Computed values

1. ferroelectric orthorhombic ZrO2: DFT (PBE) (remark: doubtful: it includes the strain energy of another functional's geometry) ΔE_f -3.40 eV atom⁻¹; vs experiment: ZrO2 (phase not stated): formation enthalpy -1084.4 kJ/mol
2. Ge6STe5 [P1]: HSE06@PBE calculated band gap E_g 0.79 eV
3. AuCu3-type YSn3 [Pm-3m]: PET-OMat-S (machine-learned potential) V/N 26.4 Å³/atom
4. K2TaNbO6 [Fm-3m]: HSE06@PBE calculated E_g (direct) 3.603 eV
5. Janus SnSSe [P3m1]: HSE06 hybrid DFT calculated E_g (direct) 2.107 eV
6. Cr2AgTe4 [Fd-3m], +1% biaxial strain in the (001) plane, other dimensions held: PET-OMat-S (machine-learned potential) E(ε) − E(0) 1.795 meV atom⁻¹, average in-plane stress (tensile positive) 0.986 GPa
7. Ga2AlSb3 [P3m1]: PET-MAD-S 1.6 (machine-learned potential) elastic stiffness c44 23.86 GPa, Poisson's ratio (Voigt–Reuss–Hill average) 0.267, Vickers hardness (empirical model) 4.141 GPa, longitudinal sound velocity v_l (polycrystalline) 4.130 km/s, transverse wave speed c_T in a polycrystalline solid 2.330 km/s, Debye temperature (elastic) 250.8 K
8. CuAlTe2, freestanding sheet, +6% uniaxial strain in its plane, at right angles to a shortest lattice vector, other dimensions held: optB88-vdW effective mass of electrons 0.21 m0
9. YInSc2Al2N6 [C2], -0.8% uniaxial strain along [010]: PET-OMAD-S (machine-learned potential) E(ε) − E(0) 0.831 meV atom⁻¹, σ (uniaxial, tension positive) -2.930 GPa
10. Ca2MoWO8 [I-4]: PET-MAD-S 1.6 (machine-learned potential) elastic stiffness c44 35.02 GPa
11. Mg10InPb [P-62m]: DFT (PBEsol) ΔE_f -0.04 eV atom⁻¹
12. wurtzite InN [P63mc]: PET-OMAD-S (machine-learned potential) incompressibility 129 GPa; vs experiment: bulk modulus 139 GPa (wurtzite, X-ray)
13. cubic SrTiO3 [Pm-3m], +2.4% uniaxial strain along [111]: DFT (PBE) V/N 12.4 Å³/atom; vs experiment: unstrained SrTiO3 (Pm-3m): volume 11.85 Å³/atom (diffraction)
14. AgAu2Sn [F-43m]: PET-OMAD-S (machine-learned potential) V/N 18.5 Å³/atom
15. CoFe [P-6m2], -0.5% biaxial strain in the (0001) plane: MEAM (force field) V/N 11.4 Å³/atom; vs experiment: unstrained CoFe (Pm-3m): volume 11.66 Å³/atom (diffraction)
16. AlGa3N4 [Imm2]: PBE+D3(BJ) calculated band gap E_g 1.45 eV; vs experiment: AlGa3N4 (alloy, P63mc): band gap 3.95 eV (film, 106 nm, 300 K, spectroscopic ellipsometry)
17. Ni3Sb [P63/mmc], +1.5% biaxial strain in the (0001) plane, other dimensions held: PBEsol+SOC density of states within about 0.2 eV of the Fermi energy 0.835 states/eV per atom
18. Cd2VAsO7 [C2/m], +1.8% shear strain between [100] and [010]: PET-OMat-S (machine-learned potential) E(ε) − E(0) 0.500 meV atom⁻¹, tangential stress 0.620 GPa
19. In7GaP4As4 [Pmm2], +0.8% biaxial strain in the (001) plane: DFT (PBE) V/N 27.4 Å³/atom
20. RuIrNi2Al4 [R-3m]: SevenNet-0 (machine-learned potential) min. optical phonon freq. at Γ (imag. as negative) 84.05 1/cm
21. löllingite (FeAs2), on the lattice of RuAs2: DFT (PBEsol) Debye temperature (elastic) 463.1 K; vs experiment: unstrained FeAs2 (Pnnm): Debye temperature 510 K (single crystal, calorimetric, specific heat)
22. Co3Fe [P-3m1]: DFT (PBE) V/N 11.1 Å³/atom
23. BiScO3 [Pm-3m]: HSE06 hybrid DFT calculated band gap E_g 1.72 eV
24. HfO2 [P42/nmc], +3% uniaxial strain along [100]: optB88-vdW (remark: without LO-TO splitting) highest phonon wavenumber at q = 0 (without LO–TO splitting) 654 1/cm; vs experiment: unstrained HfO2 (monoclinic, P21/c): highest zone-centre phonon 774 cm⁻¹ (highest Raman-active mode, Raman spectroscopy)
25. α-Na2IrO3: optB86b-vdW (remark: doubtful: it includes the strain energy of another functional's geometry) ΔE_f -1.37 eV atom⁻¹
26. Na2NiAs2 [Cmcm]: DFT-LDA V/N 19.4 Å³/atom
27. CaTi2Pb2 [P4/nmm]: DFT (PBEsol) V/N 25.2 Å³/atom
28. HfSiTe [P4/nmm]: optB88-vdW (remark: without LO-TO splitting) highest phonon wavenumber at q = 0 (without LO–TO splitting) 319 1/cm
29. Ba3SnHf2O9 [P4/mmm]: r2SCAN meta-GGA ΔE_f -3.26 eV atom⁻¹
30. La2TiScO6 [P4/mmm]: r2SCAN meta-GGA density of states within about 0.2 eV of the Fermi energy 0.300 states/eV per atom
31. FeB4 [Pnnm], at 5 GPa: r2SCAN meta-GGA V/N 7.0 Å³/atom; vs experiment: FeB4 (Pnnm) at ambient pressure: volume 7.28 Å³/atom (diffraction)
32. CrMnSeTe [P3m1]: PW91 (remark: doubtful: it includes the strain energy of another functional's geometry) ΔE_f 0.12 eV atom⁻¹